Computed values

Compound & Space group & experiment & Functional & Average volume per atom [A^3/atom] \\
\hline
Sc2GeBr2 & R-3m & - & r2SCAN+rVV10 & 24.6 \\
TbAl2 & Fd-3m & - & r²SCAN & 20.2 \\
LaBi2 & I4/mmm & - & r2SCAN+rVV10 & 37.0 \\
K$_2$MgTe$_2$ & Ibam & - & r2SCAN+rVV10 & 36.9 \\
YPt2B2C & I4/mmm & - & r²SCAN & 12.8 \\
zirconium nitride fluoride (ZrNF) & R-3m & - & r2SCAN+D4 & 11.7 \\
Mo2SCl2 & Cmcm & - & r2SCAN+rVV10 & 21.3 \\
Nd$_2$Ta$_2$O$_7$Cl$_2$ & C2/m & - & r²SCAN & 14.7 \\
ordered Cd$_{0.2}$Zn$_{0.8}$Cl$_2$ & R-3m & - & r2SCAN+rVV10 & 21.6 \\
Ba3Nb8O13 & Pmmm & - & r2SCAN+rVV10 & 13.4 \\
rock-salt calcia & Fm-3m & volume 13.94 Å³/atom (298 K, diffraction) & r²SCAN & 13.8 \\
Ca$_3$O$_2$(CN$_2$) & P-3m1 & - & r²SCAN & 13.8 \\
Na$_5$AuO$_2$Se & P4/mmm & - & r2SCAN+rVV10 & 19.6 \\
La$_3$PbB & Pm-3m & - & r²SCAN & 30.6 \\
Gd3Y2Pt2Sb & I-42m & - & PBE & 26.3 \\
CsPt$_5$GaPb$_2$ & P4/mmm & - & r2SCAN+rVV10 & 22.6 \\